Calculated properties

| compound | space group | measured | functional | volume [Å³/atom] |
|---|---|---|---|---|
| NaBaFeH7 | Pmn2_1 | - | r2SCAN | 11.4 |
| BiPdS | P2_13 | - | r2SCAN | 21.3 |
| schiavinatoite (NbBO4) | - | volume 8.81 Å³/atom (diffraction) | r2SCAN+D4 | 8.8 |
| K2LiAs | Cmcm | - | r2SCAN+rVV10 | 29.8 |
| YbPd2 | Fd-3m | - | r2SCAN | 18.5 |
| NbTe4I | P-1 | - | r2SCAN+D4 | 34.3 |
| Th3IrBe2Al3 | P-62m | - | r2SCAN | 20.2 |
| YOs2SiC | Cmcm | - | r2SCAN | 15.2 |
| Sb2PoTe2 | P-3m1 | - | r2SCAN+D4 | 34.5 |
| SrIrGe3 | I4mm | - | PBEsol | 19.9 |
| AlSF | P-6m2 | - | PBE | 17.3 |
| CsCuC4O4 | Cm | - | r2SCAN | 17.5 |